DFT results

a test of r2SCAN's magnetic order (no splitting calculated) gives trigonal Cu1 Mn1 Na1 S2 in P3m1, trigonal a mean AM spin splitting at the HSE06 level of 0.000 eV.
HSE gives rhombohedral dysprosium metaborate in R-3, rhombohedral (remark: 4f levels left out) a calculated minimum direct energy gap of 7.03 eV.
GGA-PBE predicts that rhombohedral In4 Pd5 Tm1 in R-3m, rhombohedral (remark: 4f moments left out) has a magnetization M of 0.00 μB/atom.
GGA-PBE predicts that orthorhombic Cu2 Hf1 Li2 Se4 in Pban, orthorhombic has a calculated minimum direct energy gap of 1.87 eV.
HSE gives tetragonal Cd4 O5 Sr1 in I4/m, tetragonal a mean atomic volume of 13.8 Å³ per atom.
r²SCAN predicts that LiVF3 in I4122 has a mean atomic volume of 16.4 Å³ per atom.
HSE predicts that ZrSnCl6 in P-31c has a calculated E$_g$ of 3.67 eV.
r²SCAN predicts that tetragonal hafnium tetrafluoride in I4/mmm, tetragonal has a mean atomic volume of 13.2 Å³ per atom. As measured, HfF4 (C2/c) has a volume of 11.89 Å³/atom (diffraction).
r²SCAN gives KBS2O8 in I-4 a ΔE$_f$ of -1.74 eV atom⁻¹.
r²SCAN gives tetragonal Fe2 Hf1 O4 in I4$_1$/a, tetragonal a magnetization M of 0.00 μB/atom.
r2SCAN+D3 predicts that monoclinic Se5 Sr2 Te1 Zr2 in P2$_1$/m, monoclinic has a ΔE$_f$ of -1.81 eV atom⁻¹.
r²SCAN gives orthorhombic N8 Na4 Si5 in P2$_1$2$_1$2, orthorhombic a magnetization M of 0.00 μB/atom.
r²SCAN gives ZrOs2 in P63/mmc a ρ of 15.60 g/cm³, an energy above the lowest-energy combination of other phases of -10 meV/atom, a cohesive energy per atom of 7.74 eV atom⁻¹ and a total DOS at the Fermi energy of 0.80 per eV per atom.
r²SCAN predicts that triclinic Ag1 F6 Ra1 in P-1, triclinic has a maximum local moment m$_{max}$ of 0.38 Bohr magnetons, a volume magnetization μ$_{0M}$ of 0.00 T and an energy of the lowest non-ferromagnetic order relative to the ferromagnetic state of -2 meV per magnetic atom.
r2SCAN+rVV10 gives orthorhombic germanium selenide in Cmcm, orthorhombic a magnetization M of 0.00 μB/atom.
r2SCAN+rVV10 predicts that tetragonal Br3 Cl3 Cs4 Rb2 in I4/mmm, tetragonal has a ρ of 4.16 g/cm³, an energy above the lowest-energy combination of other phases of 16 meV/atom and a cohesive energy per atom of 3.26 eV atom⁻¹.
PBE force theorem, mean field gives Heusler Co$_2$ZrSn in Fm-3m, cubic (transition: Curie) a mean-field Curie temperature from the magnetic force theorem of 549 K.
diffusion Monte Carlo on cohesion (with LDA's fixed nodes, against r2SCAN) predicts that trigonal Ba1 Ca2 P2 in P-3m1, trigonal has a cohesive energy correction ΔE$_{coh}$ from diffusion quantum Monte Carlo of -0.11 eV atom⁻¹.
GGA-PBE gives cubic Bi1 Pd1 in P2$_1$3, cubic a mean atomic volume of 22.1 Å³ per atom. When Bi1 Pd1 (P63/mmc) is measured, the volume is 22.04 Å³/atom (diffraction).
r²SCAN gives tetragonal F6 Lu1 Mo1 in P4/m, tetragonal a ΔE$_f$ of -3.44 eV atom⁻¹.
spin-polarised G0W0@HSE06 (with PBE+U's spin-orbit coupling added) gives cubic perovskite AgNiF$_3$ in Pm-3m, cubic (start: HSE06) a G0W0(HSE06) quasiparticle gap including SOC of 4.74 eV and an energy separation between spin-up and spin-down conduction band minima from one-shot GW on HSE06 with spin-orbit interaction of 0.00 eV.
DD-r2SCANH gives triclinic B1 Li1 O4 Si1 in P1, triclinic a DD-r²SCANH E$_g$(min. direct) − E$_g$(fundamental) of 0.13 eV.
the RPA on formation and cohesion (on PBEsol's orbitals) gives tetragonal Zr$_2$Cu (remark: from hcp Zr) a random-phase-approximation (RPA) formation energy of -0.15 eV atom⁻¹. In the lab, Zr2Cu (I4/mmm) shows a formation enthalpy of -0.114 eV per atom (by calorimetry).
r2SCAN+rVV10 gives Cs2Te3 in Cmc21 a ρ of 4.83 g/cm³, an energy above the lowest-energy combination of other phases of -15 meV/atom and a cohesive energy per atom of 2.74 eV atom⁻¹.
r2SCAN+rVV10 predicts that hexagonal Al1 O4 Rb1 Si1 in P6$_3$, hexagonal has a shear modulus G of 44 GPa and an E of 109 GPa.
r2SCAN+U predicts that monoclinic Co1 O6 Sb1 Sr2 in C2/m, monoclinic has a maximum local moment m$_{max}$ of 2.98 Bohr magnetons, a volume magnetization μ$_{0M}$ of 0.00 T and an energy of the lowest non-ferromagnetic order relative to the ferromagnetic state of -55 meV per magnetic atom.
GGA-PBE predicts that hexagonal Ga3 Hf3 Nb2 in P6$_3$/mcm, hexagonal has a mean atomic volume of 18.6 Å³ per atom. Experimentally, it has a volume of 18.30 Å³/atom (diffraction).
r²SCAN gives monoclinic Br6 Cd1 K2 Mg1 in P2$_1$/m, monoclinic a magnetization M of 0.00 μB/atom.
Slack's formula on r2SCAN+rVV10's elastic constants predicts that orthorhombic Cu2 K1 Na1 O4 in Pmmn, orthorhombic has a κ$_{lat}$ at 300 K from Slack's equation of 0.7 W/mK.
GGA-PBE predicts that trigonal manganese(II) fluoride in P-31m, trigonal has a ΔE$_f$ of -2.30 eV atom⁻¹. When MnF2 (P42/mnm) is measured, the formation enthalpy is -189 kcal/mol (single crystal, 298 K).
r²SCAN predicts that tetragonal Ba1 Ru2 Sb2 in I4/mmm, tetragonal (spin-paired calculation) has a ΔE$_f$ of -0.53 eV atom⁻¹.
r²SCAN predicts that SrCaRu2O6 in Pmc21 has a maximum local moment m$_{max}$ of 1.12 Bohr magnetons, a volume magnetization μ$_{0M}$ of 0.40 T, an absolute DOS spin polarization at E$_F$ of 100 % and an energy of the lowest non-ferromagnetic order relative to the ferromagnetic state of 31 meV per magnetic atom.